Crystal; Space group; System; Method; Remark; Result; expt.
wurtzite CdTe; -; -; r2SCAN; -; volume per atom 35.3 Å³/atom; CdTe (F-43m): volume 34.01 Å³/atom (diffraction)
Ga2InO6Sc; R3; (0001) biaxial strain, ε = +0.8%; PBE; -; "softest optical mode frequency at q = 0 (negative if unstable) 131.6 cm⁻¹; average high-frequency dielectric constant 4.760; directionally averaged long-wavelength refractive index 2.182; birefringence (n_e − n_o) -0.080"; -
MgZn2O3; P3m1; -; PET-MAD-S 1.6 (machine-learned potential); without LO-TO splitting; maximum zone-center phonon frequency (no LO-TO splitting) 602 cm⁻¹; -
HfO2; Pca21; -; PBEsol; -; "lattice parameter along the a axis 5.223 Å; b 5.018 Å; lattice parameter c 5.041 Å; crystallographic density D_x 10.58 g/cm³; mean nearest-neighbour (NN) spacing 2.061 Å; distance from oxygen to the closest atom in its first coordination shell 2.033 Å"; HfO2 (phase not stated): density 10.2 g/cm³